Simulation summary

Calculations on Sr13Ir2 (P-1) with r2SCAN yield a formation energy of -0.14 eV/atom.

With HSE06, we obtain for GdTiSbO₆ (Pna2₁, orthorhombic) a calculated band gap of 4.42 eV.

With rev-vdW-DF2, we obtain for cadmium(II) telluride (CdTe) a volume of 35.2 Å³/atom. Experimentally, it has a volume of 34.01 Å³/atom (diffraction).

Calculations on orthorhombic perovskite cadmium metastannate with r2SCAN for the defects, against the other code's G0W0 band edges yield a p-type doping limit above G0W0's valence-band top of 2.00 eV and a n-type doping limit below G0W0's conduction-band bottom of -1.45 eV.

With r2SCAN, we obtain for MoSe (P6₃/m, hexagonal) a density of 5.99 g/cm³, an energy above competing phases of 58 meV/atom, a cohesive energy of 4.58 eV/atom and a states at Fermi level of 0.52 per eV per atom.

Calculations on HfOsAs (F-43m, cubic) with r2SCAN yield a bulk modulus of 171 GPa.

With r2SCAN, we obtain for AgCu₂SbS₄ (I-42m, tetragonal) a formation energy of -0.26 eV/atom.

Calculations on TaSb (P213) with r2SCAN yield a shear modulus of 66 GPa and a Young's modulus of 172 GPa.

Calculations on Sc₂₃MoSe₂₄S₂₄ (P1, triclinic) with r2SCAN yield a formation energy of -1.64 eV/atom.

Calculations on SmCuGe (P63/mmc) with r2SCAN yield a volume of 20.0 Å³/atom.

Calculations on BeHfTe (P6₃/mmc, hexagonal) with r2SCAN+rVV10 yield a shear modulus of 29 GPa and a Young's modulus of 72 GPa.

Calculations on Hf₂Ta₂C₃ (R-3m, rhombohedral) with r2SCAN yield a shear modulus of 183 GPa and a Young's modulus of 443 GPa.

With r2SCAN, we obtain for Zr6Zn23Si (Fm-3m) a shear modulus of 67 GPa and a Young's modulus of 168 GPa.

Calculations on a (0 0 1)-oriented surface of In₅Bi₂Te (Cm, monoclinic) with r2SCAN+rVV10 yield a surface energy of 0.41 J/m2.

With r2SCAN+rVV10, we obtain for a (1 0 1)-oriented surface of ScTe₂ (Pnma, orthorhombic) an ionization potential of 5.13 eV.

Calculations on ZrTi₂O₆ (P1, triclinic) with DD-RSH-CAM with spin-orbit coupling yield a calculated band gap of 5.32 eV.

With HSE06, we obtain for KDyO₂ (R-3m, rhombohedral) (remark: 4f levels left out) a calculated band gap of 5.52 eV.

With QSGW, we obtain for LaGaOSe2 (Pca21) a calculated band gap of 3.42 eV.

With the study of a defect (r2SCAN, along one configuration coordinate), we obtain for a Zr atom occupying a Cu lattice site in Cu₂ZnGeTeS₃ (Cm, monoclinic) a width of the defect's emission band at half its height, at 300 K of 0.38 eV and a defect's Huang-Rhys factor of 35.0.

Calculations on a (1 3 -1)-oriented surface of LiBa₄CaSi₈B₄O₂₈ (Cm, monoclinic) with r2SCAN (remark: perhaps lowered by a distortion) yield a surface energy of 0.97 J/m2.

With HSE06, we obtain for Au₈SbO₄(AsO₄)₇ (C2, monoclinic) a calculated band gap of 3.65 eV.

Calculations on orthorhombic ZnSiN2 (Pna21) (face: (1 0 0), atoms: as cut) with a search for surface states (r2SCAN) yield a calculated gap at the face of 0.34 eV.

Calculations on wurtz-stannite Ag₂HgGeS₄ (Pmn2₁, orthorhombic) with HSE06 yield a calculated band gap of 1.35 eV.

Calculations on spinel CuCo2Se4 (Fd-3m) with r2SCAN yield a magnetic moment of 0.00 μB/atom.

With r2SCAN, we obtain for Nb₈W (I4/mmm, tetragonal) a magnetic moment of 0.00 μB/atom.

With r2SCAN, we obtain for BaSr2PbF8 (I4/mmm) a bulk modulus of 71 GPa.

Calculations on ZnTeO₄ (P2₁/c, monoclinic) with r2SCAN yield a volume of 11.3 Å³/atom.

Calculations on CuZr₁₂Sn₃O₃₂ (I-43m, cubic) with r2SCAN yield a magnetic moment of 0.00 μB/atom.

Calculations on the (100) surface of CdSc2S4 (Fd-3m) with r2SCAN (remark: may be polar) yield a surface energy of 0.80 J/m2.

With r2SCAN, we obtain for a (2 1 0)-oriented surface of FeB-type hafnium monoboride a work function of 3.93 eV.

With r2SCAN+U, we obtain for Sr15Cu8CdO24 (C2) a bulk modulus of 109 GPa.

Calculations on AgSbN₂ (I-42d, tetragonal) with HSE06 yield a calculated least direct gap of 0.51 eV.